First-principles data

PET-MAD-S 1.6 (machine-learned potential) predicts that a (11-20) slab of AuInSb₂ [R3m, No. 160] (6.8 Å film) has a surface energy of 0.34 J/m².

LDA gives hcp Co a density of states within about 0.2 eV of the Fermi level of 0.889 states/eV per atom, a spin polarisation near the Fermi level of -66.16 % and a largest spin moment on one atom of 1.654 μB. In the lab, it shows an ordered moment of 1.71 μB (powder, for Co).

optB88-vdW predicts that the (010) surface of HfTaSi [Pnma] (3.6 Å film) has a density of states within about 0.2 eV of the Fermi level of 0.779 states/eV per atom.

HSE06@PBE predicts that a (11-20) slab of wurtzite GaAs (12.2 Å film) has a theoretical smallest direct gap of 1.552 eV. Experiment gives bulk GaAs (F-43m) a band gap of 1.43 eV (bulk).

r²SCAN gives Cd on the Al site in chalcopyrite AlAgS₂ (1 in 8) a theoretical widest gap near the Fermi level of 2.292 eV and a theoretical gap between filled and empty levels of 0.000 eV. In the lab, undoped AlAgS2 (I-42d) shows a band gap of 3.19 eV (single crystal, 300 K, thermoreflectance).

PW91 gives Bi on the Ge site in tetragonal GeO₂ (1 in 8) a theoretical widest gap near the Fermi level of 0.286 eV and a theoretical gap between filled and empty levels of 0.000 eV. In experiments on undoped GeO2 (rutile, P42/mnm), the band gap is 4.68 eV.

GGA-PBEsol gives As on the Se site (site 2 of 2) in a sheet of Al₆Te₂SSe₃ (1 in 9) a net spin moment of the cell of 1 μB and a largest spin moment on one atom of 0.170 μB.

LDA gives a (11-20) slab of Ga₄InAs₅ [R3m, No. 160] (8.1 Å film) an ionization potential of 5.01 eV.

HSE gives a (11-20) slab of GaInSb₂ [P3m1, No. 156] (8.9 Å film) an electron affinity of 3.63 eV.

PBE+D3 gives B1 BaSe (remark: doubtful: it includes the strain energy of another functional's geometry) a formation energy of -2.06 eV per atom. Experimentally, it has a formation enthalpy of -378.7 kJ/mol (powder, 298.15 K, aqueous solution calorimetry).

GGA-PBEsol gives InAl₃Sc₂N₆ [C2/m, No. 12] a formation energy of -1.15 eV per atom.

GGA-PBEsol predicts that a (101) slab of InTe [I4/mcm, No. 140] (8.1 Å film) has a theoretical smallest direct gap of 0.517 eV. In the lab, bulk InTe (I4/mcm) shows a band gap of 0.22 eV (polycrystal, optical absorption).

GGA-PBE gives a (10-11) slab of Ga₃Ge₂ [R-3m, No. 166] (10.5 Å film) a density of states within about 0.2 eV of the Fermi level of 0.402 states/eV per atom.

r²SCAN gives the (010) surface of MgCdHgTe3 [Imm2] (9.2 Å film) an ionization potential of 5.55 eV.

PBE0@PBE gives the (001) surface of Na3PSe4 [P-421c] (11.2 Å film) an electron affinity of 3.28 eV.

GGA-PBE gives Sc3CoC4 [Immm] (remark: doubtful: it includes the strain energy of another functional's geometry) a formation energy of -0.51 eV per atom.

r²SCAN predicts that a neutral N vacancy (site 3 of 4) in Ge3Sn3N8 [C2] (28-atom cell, from the pure elements) (remark: doubtful: it includes the strain energy of another functional's geometry) has a formation energy of 2.02 eV.

LDA gives neutral Ge on the Si site (next to 3 C and 1 Ge) in Si₃CGe₂ [P3m1, No. 156] (24-atom cell, from the pure elements) a formation energy of 0.04 eV.

HSE gives a (11-20) film of SrCd2Sb2 (about 9 Å thick, with As for the outermost Sb) a theoretical smallest direct gap of 1.065 eV.

WC predicts that AlGaP2 [P-4m2] (remark: doubtful: it includes the strain energy of another functional's geometry) has an energy of mixing from AlP and GaP in the F-43m structure of 3.691 meV/atom.

HSE predicts that a neutral missing Se atom (next to 3 Sb) in a sheet of InSbSe₃ (35-atom cell) has a theoretical widest gap near the Fermi level of 0.941 eV and a theoretical gap between filled and empty levels of 0.941 eV.

GGA-PBE gives neutral O in an interstitial position in PtZr₃S₈ [R-3m, No. 166] (24-atom cell) a net spin moment of the cell of 1.926 μB.

r²SCAN predicts that shandite-type Sn₂Rh₃S₂ has a lattice constant a of 5.693 Å and a lattice constant c of 13.32 Å. When it is measured, a = 5.612 Å (293 K, X-ray diffraction).

PBE+D3(BJ) gives Sn3S4Se2 [Cm] a volume of 23.6 Å³ per atom.

MACE-MPA-0 (machine-learned potential) gives Pb4TeSe3 [C2/m] a volume of 31.5 Å³ per atom.

GGA-PBEsol predicts that a (100) slab of NbTaN₂ [Imm2, No. 44] (5.8 Å film) has a surface energy of 3.53 J/m².

r²SCAN predicts that Th₃Na [Pm-3m, No. 221] has a volume of 31.9 Å³ per atom.

rSCAN gives a (010) slab of Al₂GaAsSb₂ [Imm2, No. 44] (12.7 Å film) an ionization potential of 5.06 eV.

GGA-PBEsol gives a (11-20) slab of Bh PtCo (5.4 Å film) a net magnetic moment of 1.18 μB per atom.

GGA-PBE gives a nanosheet of beta-GaS [P6₃/mmc, No. 194] (2 layers) a theoretical smallest direct gap of 2.161 eV. In experiments on bulk GaS (P63/mmc), the smallest direct gap is 2.83 eV (single crystal, 298 K, E0 reflection peak at zone centre, possibly excitonic, same for both polarizations).

GGA-PBE predicts that SbGaSe₂Te [R3m, No. 160] has a density of states at the Fermi level of 0.147 states/eV per atom.

GGA-PBEsol gives a (110) slab of dreyerite (VBiO₄) (10.5 Å film) a theoretical band gap of 2.48 eV.